First-principles data

PBE run on YSc2AlN4 (R3m) finished: softest optical mode frequency at q = 0 (negative if unstable) = 116.4 1/cm
MACE-MPA-0 (machine-learned potential) run on W4AlC3 (#194) finished: isotropic shear modulus μ (Hill approximation) = 105.6 GPa, modulus of elasticity (Hill average) = 280.6 GPa, C11 = 402.2 GPa, C12 = 206.7 GPa, C13 = 213.5 GPa, C33 = 383.2 GPa
HSE06 run on BP (#194) finished: calculated lowest direct bandgap = 0.526 eV [experiment: BP (F-43m): smallest direct gap = 4.25 eV (film, photo- and electroreflectance)]
HSE06@PBE run on MgZn5O6 (#156) finished: calculated energy gap = 2.90 eV
PBEsol run on Ta3CN2 (#38), -3.6% (001) biaxial strain finished: cell volume per atom = 11.0 A^3/atom
LDA+U run on Sb2RuFeO6 (#146) finished: total magnetic moment per atom = 0.40 Bohr magnetons per atom
SevenNet-0 (machine-learned potential) run on WMo (Cmme), +1.6% biaxial strain in the (001) plane, other dimensions held (remark: without LO-TO splitting) finished: highest phonon wavenumber at q = 0 (without LO–TO splitting) = 145 1/cm
PBEsol run on CsCl-type TlI finished: cell volume per atom = 35.2 A^3/atom [experiment: volume = 36.99 Å³/atom (diffraction)]
PBE run on MnFePtNi (Pmm2), -1.5% biaxial strain in the (001) plane, other dimensions held finished: calculated energy gap = 0.00 eV
r2SCAN run on CoCl2, sheet finished: max. atomic spin moment m_s = 2.632 μB
PBE run on NbRuCo2 (Pmm2), +1% uniaxial strain along [100], other dimensions held finished: N(E) within ~0.4 eV of E_F = 1.160 states/eV per atom, E_strain = 1.299 meV atom⁻¹, applied uniaxial stress (σ > 0 for tension) = 3.188 GPa
PBEsol run on Mg3ZnSe4 (Pm-3m) finished: longitudinal wave velocity of the polycrystalline aggregate = 5.157 km s⁻¹, transverse acoustic velocity v_T in polycrystalline form = 3.016 km s⁻¹, Debye temperature (elastic) = 367.1 K
r2SCAN run on Hf5Zr2N7 (#12), external pressure of 9 GPa finished: N(E) within ~0.4 eV of E_F = 0.280 states/eV per atom
PBE run on Ti2CdSi (#123) (remark: doubtful: it includes the strain energy of another functional's geometry) finished: ΔE relative to the Pmmm configuration = 35.20 meV atom⁻¹
GLLB-SC run on SiO2 (#139), +1.5% (001) biaxial strain (remark: doubtful) finished: directional harmonic mean hole mass ⟨1/m_h*⟩⁻¹ = 1.816 m₀
r2SCAN run on Hf6CN3 (#6) finished: N(E) within ~0.2 eV of E_F = 0.375 states/eV per atom
RPBE run on PbIBr (P4/nmm) finished: calculated energy gap = 1.58 eV
SevenNet-l3i5 (machine-learned potential) run on Pb2BiTaS6 (#12) finished: cell volume per atom = 25.6 A^3/atom
r2SCAN run on η-AuSn4 (Ccce) finished: lattice parameter a = 6.588 Å, unit-cell parameter b = 11.91 Å, cell parameter along the c axis = 6.488 Å, D_calc = 8.764 g cm⁻³, average nearest-neighbor distance = 2.893 Å [experiment: a = 6.516 Å (298 K, Bond X-ray diffractometry, on the paper's own axes); AuSn4 (η, PtSn4 type, Aea2): density = 9.2 g/cm³]
PBE run on Mn3Co3Pt2 (P4mm), -2% biaxial strain in the (001) plane (remark: not the ground state) finished: lattice parameter a = 3.710 Å, cell parameter along the c axis = 7.625 Å, D_calc = 11.58 g cm⁻³, average nearest-neighbor distance = 2.562 Å, distance from manganese to the closest atom in its first coordination shell = 2.610 Å, longest Mn–X distance (X = first-shell neighbor) = 2.814 Å
PBE run on FePtLiNi (#47) finished: D_calc = 10.45 g cm⁻³, average nearest-neighbor distance = 2.533 Å, lattice parameter a = 3.403 Å, unit-cell parameter b = 3.752 Å, cell parameter along the c axis = 3.939 Å, avg. NN distance at the Li site (12 neighbors) = 2.618 Å
SevenNet-0 (machine-learned potential) run on Al4AsP3 (#215) finished: hardness (Vickers, empirical estimate) = 5.101 GPa, longitudinal wave velocity of the polycrystalline aggregate = 7.016 km s⁻¹, transverse acoustic velocity v_T in polycrystalline form = 3.559 km s⁻¹, Debye temperature (elastic) = 427.4 K
optB88-vdW run on KCuMoN2 (#115) finished: calculated energy gap = 0.00 eV
PBE run on SnSi3C2Ge2 (#25), +0.75% strain applied along the [010] axis finished: N(E) within ~0.2 eV of E_F = 0.332 states/eV per atom
LDA run on Ti3SnO8 (#12), +2.4% (001) biaxial strain finished: lattice parameter a = 9.407 Å, unit-cell parameter b = 6.125 Å, cell parameter along the c axis = 4.473 Å, D_calc = 5.029 g cm⁻³, average nearest-neighbor distance = 1.962 Å, distance from tin to the closest atom in its first coordination shell = 2.030 Å
PBEsol run on CrVO4 (#65), -2% strain applied along the [001] axis finished: N(E) within ~0.2 eV of E_F = 0.348 states/eV per atom, spin polarisation of the electronic states near the Fermi level = 91.68 %, max. atomic spin moment m_s = 2.227 μB [experiment: unstrained CrVO4 (Cmcm): ordered moment = 2.1 μB (for Cr, 4.2 K)]
r2SCAN+rVV10 run on Ni2CuAg (#216), with the lattice vectors of Ni2CuSn finished: total magnetic moment per atom = 0.24 Bohr magnetons per atom
LDA run on SbTaS4 (#156) finished: N(E) within ~0.2 eV of E_F = 0.547 states/eV per atom
r2SCAN run on TiO2(B) (C2/m) (remark: doubtful: it includes the strain energy of another functional's geometry) finished: energy relative to the Pnma phase = -69.54 meV atom⁻¹
PBE run on MgZn3O4 (#156) finished: lattice parameter a = 3.293 Å, cell parameter along the c axis = 21.04 Å, D_calc = 4.782 g cm⁻³, average nearest-neighbor distance = 1.999 Å, distance from oxygen to the closest atom in its first coordination shell = 1.985 Å, longest O–X distance (X = first-shell neighbor) = 2.016 Å
PBEsol run on HfZr2N3 (#139), -0.8% strain applied along the [001] axis finished: cell volume per atom = 11.6 A^3/atom
MACE-MPA-0 (machine-learned potential) run on In3GaO6 (#146) finished: cell volume per atom = 12.3 A^3/atom